beta′-Mg9Si5, electrons as charge carriers / HSE06 with spin–orbit coupling / S (300 K, doping 1e+18 cm⁻³): -368 μV/K / S (300 K, doping 1e+19 cm⁻³): -249 μV/K / S (300 K, doping 1e+20 cm⁻³): -109 μV/K / S (300 K, doping 1e+21 cm⁻³): -28 μV/K
orthorhombic Ba3Ga2N4 (barium gallium nitride) [Pnna, orthorhombic], temperature: 300 K / r2SCAN / median group speed of heat-carrying modes in the direction of best heat conduction: 2.0 km/s / τ_median of heat carriers along the axis of largest κ: 2.0 ps
orthorhombic K2CuNbS4 (potassium copper niobium sulfide) [Fddd, orthorhombic], temperature: 300 K / r2SCAN+rVV10 / phonon frequency below which 50% of the heat is carried for a grain size of 100 nm: 48 1/cm / phonon frequency below which 90% of the heat is carried for a grain size of 100 nm: 169 1/cm
tetragonal Zr2Pt2InSb (zirconium platinum indium antimonide) [I-42d, tetragonal], electrons as charge carriers / HSE06 with spin–orbit coupling / S (300 K, doping 1e+18 cm⁻³): -591 μV/K / S (300 K, doping 1e+19 cm⁻³): -393 μV/K / S (300 K, doping 1e+20 cm⁻³): -199 μV/K / S (300 K, doping 1e+21 cm⁻³): -48 μV/K
orthorhombic HfTi2N3 (hafnium titanium nitride) [Immm, orthorhombic] / PBEsol with spin–orbit coupling / electrical resistivity along the a axis at room temperature: 18 uOhm cm / resistivity ρ_b at room temperature: 17 uOhm cm / c-axis resistivity at room temperature: 20 uOhm cm
Ba2MgBiSb [Cmc21] / r2SCAN+rVV10 / vibrational Helmholtz free energy at 50 K: 17 meV per atom / vibrational Helmholtz free energy at 100 K: 9 meV per atom / vibrational Helmholtz free energy at 200 K: -21 meV per atom / vibrational Helmholtz free energy at 298 K: -64 meV per atom / vibrational Helmholtz free energy at 600 K: -239 meV per atom / vibrational Helmholtz free energy at 1000 K: -531 meV per atom
rhombohedral Sr3Ni2O6 (strontium nickel oxide) [R-3c, rhombohedral] / r2SCAN+U / d_NN(Ni–O): 1.90 Å / d_NN(Sr–O): 2.52 Å
cubic InSi23 (indium silicide) [Pm-3n, cubic] / r2SCAN / single-axis rms displacement u_rms (In, 0 K): 0.050 Å / single-axis rms displacement u_rms (Si, 0 K): 0.049 Å
BaAgAsSe3 [C2/m] / r2SCAN+rVV10 (remark: has imaginary modes; without LO-TO splitting) / highest-frequency Γ mode without LO–TO splitting: 273 1/cm
trigonal AlSiP [P3m1, trigonal] / r2SCAN / volume per atom: 20.5 Å³ per atom
orthorhombic lutetium manganite [Pnma, orthorhombic], temperature: 600 K / r2SCAN+U / κ_L,a: 2.2 W/(m K) / lattice thermal conductivity along [010]: 2.8 W/(m K) / c-axis lattice thermal conductivity: 2.5 W/(m K)
orthorhombic Tl2MnF5·H2O [Cmcm, orthorhombic] / r2SCAN+U+rVV10 / rms vibrational amplitude of Tl in the a direction at 298 K: 0.155 Å / rms vibrational amplitude of Tl in the b direction at 298 K: 0.155 Å / 298 K rms displacement ⟨u_c²⟩^(1/2) of thallium atoms: 0.144 Å / rms vibrational amplitude of Mn in the a direction at 298 K: 0.124 Å / rms vibrational amplitude of Mn in the b direction at 298 K: 0.120 Å / 298 K rms displacement ⟨u_c²⟩^(1/2) of manganese atoms: 0.084 Å
tetragonal MgZnSe2 (magnesium zinc selenide) [P-4m2, tetragonal], electrons as charge carriers / PBEsol on HSE06 bands / conductivity effective mass m*_a (300 K): 0.18 m0 / m*_cond (∥ c, 300 K): 0.19 m0
tetragonal Zn4BeS5 (zinc beryllium sulfide) [I-4m2, tetragonal], hole carriers / r2SCAN with spin–orbit coupling / largest ratio of power factor to scattering time at room temperature: 9.5 ×10¹⁰ W/(m K² s) / largest ratio of power factor to scattering time at 600 K: 23 ×10¹⁰ W/(m K² s) / largest ratio of power factor to scattering time at 900 K: 44 ×10¹⁰ W/(m K² s)
zinc-blende CdS [F-43m], at 300 K / r2SCAN / lattice thermal conductivity κ_L: 15 W/(m K) / k_L (no isotope scattering): 16 W/(m K) / lattice thermal conductivity including grain-boundary scattering (100 nm grains): 6.3 W/(m K) / phonon thermal diffusivity: 9.8 mm²/s / isochoric heat capacity per unit volume: 1.52 MJ/(m³ K) / anharmonic phonon linewidth as a percentage of phonon frequency (weighted by heat capacity): 0.80; vs experiment: CdS (P63mc): thermal conductivity = 20 W/(m K) (283 K, handbook value)
orthorhombic La2BiCuS5 (lanthanum bismuth copper sulfide) [Pnma, orthorhombic] / r2SCAN / rms vibrational amplitude of Cu in the a direction at 298 K: 0.167 Å / rms vibrational amplitude of Cu in the b direction at 298 K: 0.145 Å / 298 K rms displacement ⟨u_c²⟩^(1/2) of copper atoms: 0.116 Å / rms vibrational amplitude of S in the a direction at 298 K: 0.104 Å / rms vibrational amplitude of S in the b direction at 298 K: 0.090 Å / 298 K rms displacement ⟨u_c²⟩^(1/2) of sulfur atoms: 0.097 Å
SrSnV2O8 [C2/c], at 300 K / r2SCAN / ω at 50% κ_ph accumulation: 52 1/cm / ω at 90% κ_ph accumulation: 320 1/cm
chalcopyrite copper aluminum disulfide / r2SCAN / static dielectric constant: 7.9; vs experiment: static permittivity = 7
triclinic ZnIn2VO6 (zinc indium vanadium oxide) [P1, triclinic], temperature: 600 K / r2SCAN+U / phonon frequency below which 50% of the heat is carried for a grain size of 100 nm: 65 1/cm / phonon frequency below which 90% of the heat is carried for a grain size of 100 nm: 198 1/cm
tetragonal Ag2GaBS4 [I-4, tetragonal] / r2SCAN / elastic stiffness constant C16: 0.2 GPa
monoclinic barium selenite [P2_1/m, monoclinic], electrons as charge carriers / r2SCAN with spin–orbit coupling / S (600 K, doping 1e+18 cm⁻³): -707 μV/K / S (600 K, doping 1e+19 cm⁻³): -509 μV/K / S (600 K, doping 1e+20 cm⁻³): -314 μV/K / S (600 K, doping 1e+21 cm⁻³): -140 μV/K
α-strontium bromide / r2SCAN+rVV10 / vibrational Helmholtz free energy at 50 K: 17 meV per atom / vibrational Helmholtz free energy at 100 K: 9 meV per atom / vibrational Helmholtz free energy at 200 K: -21 meV per atom / vibrational Helmholtz free energy at 298 K: -63 meV per atom / vibrational Helmholtz free energy at 600 K: -236 meV per atom / vibrational Helmholtz free energy at 1000 K: -526 meV per atom
GaTe [R3m], at 300 K / r2SCAN+rVV10 / grain-interior phonon thermal conductivity parallel to a at 100 nm grain size: 8.1 W/(m K) / lattice contribution to the thermal conductivity along b within one grain of size 100 nm: 8.1 W/(m K) / c-axis lattice thermal conductivity of a single 100 nm grain: 0.71 W/(m K)
uklonskovite (NaMg(SO4)F·2H2O) / r2SCAN / single-axis rms displacement u_rms (Na, 298 K): 0.145 Å / single-axis rms displacement u_rms (Mg, 298 K): 0.093 Å / single-axis rms displacement u_rms (H, 298 K): 0.171 Å / single-axis rms displacement u_rms (S, 298 K): 0.092 Å / single-axis rms displacement u_rms (O, 298 K): 0.123 Å / single-axis rms displacement u_rms (F, 298 K): 0.109 Å